Compound, Symmetry, Functional, Result, experimental value
cubic Fe7Ge, Im-3m, r2SCAN, calculated density 8.07 g/cm3; signed distance to the hull of all other phases (positive above) 0 meV/atom; cohesive energy 4.62 eV per atom; total density of states (TDOS) at E_F 0.44 per eV per atom, -
cubic HgPd, Pm-3m, r2SCAN, cell volume per atom 17.5 A^3/atom, HgPd (P4/mmm): volume 16.91 Å³/atom (diffraction)